Calculated properties

Q: What does HSE06 give for cubic AgMg₂Y (F-43m) (remark: doubtful: it includes the strain energy of another functional's geometry)?
A: The formation energy is -0.2 eV/atom.

Task: estimate the HSE06 result for orthorhombic Al₂In₂NP₃ (Pmm2) (uniaxial strain ε = -3% along [010]).
Answer: computed smallest direct gap 0.839 eV, energy relative to the unstrained cell 8.260 meV/atom and uniaxial stress, positive in tension -4.495 GPa

Q: What does MACE-MPA-0 (machine-learned potential) give for Sr2Cr3As2O2 (I-4m2) (at 4 GPa)?
A: The volume is 17 Å³/atom.

Q: What does PET-OMat-S (machine-learned potential) give for trigonal Al₃C₄Nb₃Si₂ (P-3m1)?
A: The formation energy is -0.1 eV/atom.

Task: estimate the PBEsol result for orthorhombic zinc germanium nitride (uniaxial strain ε = +1% along [100]).
Answer: computed band gap 1.8 eV
Measurements on unstrained ZnGeN2 (Pna21) find a band gap of 3.42 eV (powder).

Task: estimate the HSE06 result for monoclinic As₂BIn₄PSb₂ (Cm) (biaxially strained by -0.8% in the (001) plane).
Answer: computed smallest direct gap 0.403 eV, energy relative to the unstrained cell 1.204 meV/atom and mean in-plane stress, positive in tension -0.911 GPa

Q: What does r2SCAN give for cubic AlRu₂Ta (Fm-3m) (fixed TaCo₂Al cell) (remark: without LO-TO splitting)?
A: The highest zone-center phonon is 372 cm-1.

Q: What does PBEsol give for tetragonal CdCo₂P₂ (I4/mmm)?
A: The density of states within about 0.2 eV of the Fermi level is 0.607 states/eV per atom, the elastic constant C11 is 239.0 GPa, the elastic constant C12 is 114.2 GPa, the elastic constant C13 is 129.8 GPa, the elastic constant C33 is 281.9 GPa and the elastic constant C44 is 38.33 GPa.

Q: What does PBEsol give for monoclinic CTaTi (Cm)?
A: The volume is 13 Å³/atom.

Task: estimate the r2SCAN result for tetragonal AlBaGa₂Mg (I-4m2).
Answer: lowest optical phonon at the zone centre (negative if imaginary) 98.34 cm⁻¹

Task: estimate the PBEsol on HSE06 bands + SOC result for Ge5Si (P3m1) (+1.6% uniaxial strain along [0001]) (remark: doubtful).
Answer: electron mobility at 300 K (mean over directions) 3157 cm²/(V s), electron mobility at 300 K (along the stress) 4094 cm²/(V s), electron mobility at 300 K (across the stress, on average) 2689 cm²/(V s), hole mobility at 300 K (mean over directions) 5341 cm²/(V s), hole mobility at 300 K (along the stress) 1215 cm²/(V s) and hole mobility at 300 K (across the stress, on average) 7404 cm²/(V s)

Q: What does OFR2 give for tetragonal ordered Mg₁.₅Zn₀.₅ScAu (P-4m2) (remark: doubtful: it includes the strain energy of another functional's geometry)?
A: The formation energy is -0.5 eV/atom.

Q: What does SevenNet-0 (machine-learned potential) give for orthorhombic InLuOS (Cmme)?
A: The formation energy is -1.9 eV/atom.

Q: What does PBEsol give for Sc3As2Se (Immm)?
A: The bulk modulus is 92 GPa.

Task: estimate the HSE06 result for tetragonal ordered Cd₀.₂₅Hg₀.₂₅Zn₀.₅S (I-42m).
Answer: computed smallest direct gap 2.028 eV

Task: estimate the r2SCAN result for tetragonal Au₂Cu₃ (I4/mmm) (at 3 gigapascals).
Answer: lattice constant a 3.055 Å, lattice constant c 14.64 Å, density 14.22 g/cm³ and mean distance to the nearest neighbour 2.578 Å

Task: estimate the HISS+SOC result for rhombohedral Ga₇P₂Sb₅ (R3m).
Answer: computed band gap 0.0 eV

Q: What does HSE06 give for cubic ordered Hf₀.₇₅Zr₀.₂₅C (Pm-3m)?
A: The volume is 13 Å³/atom.

Q: What does vdW-DF2 give for rhombohedral CSnZr₂ (R-3m)?
A: The density of states within about 0.2 eV of the Fermi level is 0.530 states/eV per atom and the mean Fermi velocity is 4.856 10⁵ m/s.

Q: What does HSE06+D3(BJ) give for Pt5Se6Te4 (P3m1) (at 1.5 GPa)?
A: The volume is 20 Å³/atom.

Task: estimate the r2SCAN result for Ba2MgS2Br2 (I4/mmm) (+2% biaxial strain in the (100) plane) (remark: without LO-TO splitting).
Answer: highest zone-center phonon 390 cm-1

Q: What does r2SCAN give for rhombohedral MgCN₂ (magnesium cyanamide) (R-3m) (uniaxial strain ε = +2% along [0001]) (remark: doubtful)?
A: The mean lattice thermal conductivity at 300 K is 26.93 W/(m K), the lattice thermal conductivity along the c axis at 300 K is 32.32 W/(m K) and the mean lattice thermal conductivity at 300 K with a single isotope of each element is 28.12 W/(m K).

Task: estimate the HSE06 result for triclinic BaO₃Sb (P-1).
Answer: formation energy -2.0 eV/atom

Task: estimate the r2SCAN result for monoclinic ordered In₁.₅Al₀.₅NAs (Cm) (remark: without LO-TO splitting).
Answer: highest zone-center phonon 620 cm-1

Q: What does HISS give for orthorhombic Ga₂In₃MgO₈ (Imm2)?
A: The volume is 12 Å³/atom.

Task: estimate the PBEsol result for Ca2MgCd3Sb4 (Cm).
Answer: longitudinal speed of sound in a polycrystal 3.687 km/s, transverse speed of sound in a polycrystal 2.038 km/s and elastic Debye temperature 223.1 K

Q: What does r2SCAN give for monoclinic BiCuO₂ (C2/m)?
A: The computed band gap is 1.2 eV.

Task: estimate the revTPSS result for In2CF2 (P-3m1).
Answer: volume 13 Å³/atom

Task: estimate the r2SCAN+D3(BJ) result for MgSnO2 (I4mm).
Answer: volume 17 Å³/atom

Task: estimate the HSE06 result for La8AgAuAl2 (I4/mmm).
Answer: bulk modulus 34 GPa

Task: estimate the SCAN result for tetragonal CuHfNb (P4/nmm).
Answer: density of states within about 0.2 eV of the Fermi level 0.781 states/eV per atom

Task: estimate the HSE06 result for cubic InNiRhZr (F-43m).
Answer: formation energy -0.7 eV/atom